First-principles data

We ran PBEsol on tetragonal Cs₂Ca₂AsBi (P4mm) and found that its calculated smallest valence-to-conduction band gap at the same k-point is 1.242 eV.

When orthorhombic Ag₂ZnSnS₂Se₂ (Fmm2) is calculated with LDA (remark: without LO-TO splitting), the highest optical phonon frequency at Γ is 309 cm⁻¹.

We ran r2SCAN on hexagonal Ag₃In (P6̄m2) and found that its C33 is 134.7 GPa, its C44 is 28.41 GPa, its ν_VRH is 0.377, its isotropic aggregate VP is 3.433 km s⁻¹, its polycrystalline shear wave velocity is 1.527 km s⁻¹ and its Debye characteristic temperature from elastic data is 192.8 K.

We ran HLE17 on tetragonal Ca₄AsSeSCl (I4̄m2) (-1% uniaxial strain along [100]) and found that its calculated bandgap energy is 1.89 eV.

In experiments on YPO4 (I41/amd), the bulk modulus is 132 GPa (zircon, ultrasound). We ran r2SCAN on tetragonal yttrium phosphate and found that its incompressibility is 151 GPa.

When trigonal La₃Sb₂S (P3̄m1) is calculated with PBEsol, the minimum optical phonon frequency ω_min at the Γ point (imaginary modes negative) is 74.65 cm⁻¹, the ab-plane electron-phonon resistivity at 300 K is 39.43 μΩ·cm, the c-axis ρe-ph at 300 K is 58.79 μΩ·cm, the EPC constant λ is 0.278 and the 300 K electron mean free path is 7.247 nm.

We ran PBEsol on rhombohedral ordered SnSe₀.₅S₁.₅ (R3̄m) (+1.2% biaxial strain in the (0001) plane) (remark: without LO-TO splitting) and found that its highest optical phonon frequency at Γ is 305 cm⁻¹.

When tetragonal TaTi₂Al₄ (I4/mmm) is calculated with PET-OMAD-S (machine-learned potential), the volume is 15.9 Å3/atom.

When monoclinic La₅Lu₃O₁₂ (Pm) is calculated with r2SCAN, the volume is 14.5 Å3/atom.

When TiAl3-type Pd3In (I4/mmm) (+1.5% uniaxial strain along [110]) is calculated with PBEsol, the volume is 15.7 Å3/atom.

When Ru2CuAl3 (P3m1) (on the lattice of Ag2CuAl3) is calculated with HSE06, the calculated bandgap energy is 0.00 eV.

We ran r2SCAN on rhombohedral V₂W₃ (R3̄m) and found that its calculated bandgap energy is 0.00 eV.

We ran PBEsol on Ba3Ti2O7 (I4/mmm) and found that its E_form is -3.15 eV per atom.

We ran r2SCAN on tetragonal Ca₄CoCuAg₂N₂ (I4/mmm) (on the lattice of Sr4CoCuAg2N2) (remark: without LO-TO splitting) and found that its highest optical phonon frequency at Γ is 731 cm⁻¹.

When hexagonal CaCuB (P6̄m2) is calculated with N12 (remark: doubtful: it relaxed to a cell whose proportions differ from the given one's by over 8%; without LO-TO splitting), the highest optical phonon frequency at Γ is 411 cm⁻¹.

We ran PBEsol on In2SbPS6 (Pmn21) (remark: without LO-TO splitting) and found that its highest optical phonon frequency at Γ is 470 cm⁻¹.

We ran PBEsol on Ge6S5Se (C2/m) and found that its G_Hill is 50.75 GPa, its Young's modulus (Voigt–Reuss–Hill average) is 122.9 GPa, its ν_VRH is 0.211, its isotropic aggregate VP is 5.366 km s⁻¹, its polycrystalline shear wave velocity is 3.248 km s⁻¹ and its Debye characteristic temperature from elastic data is 397.7 K.

We ran MVS on trigonal CaBe₅As₄ (P3̄m1) and found that its electron band mass is 0.47 m_0.

We ran HSE06 on tetragonal HfPt₂Au (P4/mmm) (on the lattice of HfPt2Ni) and found that its calculated bandgap energy is 0.00 eV.

When Ba3Sc4O9 (R-3) is calculated with r2SCAN, the εs is 25.6.

We ran PET-OMat-S (machine-learned potential) on trigonal MoTi₂SiC₄ (P3m1) and found that its E_form is 0.02 eV per atom.

When monoclinic CsRbCdZn₂O₄ (Cm) is calculated with PBEsol, the electron band mass is 0.31 m_0.

When orthorhombic ordered Ta₀.₅Nb₀.₅As₀.₅P₀.₅ (Pmm2) (-3% biaxial strain in the (001) plane) is calculated with r2SCAN (remark: without LO-TO splitting), the highest optical phonon frequency at Γ is 399 cm⁻¹.

When MnP-type platinum monogermanide (Pnma) (+1.5% biaxial strain in the (001) plane) is calculated with PET-OMat-S (machine-learned potential) (remark: without LO-TO splitting), the highest optical phonon frequency at Γ is 234 cm⁻¹.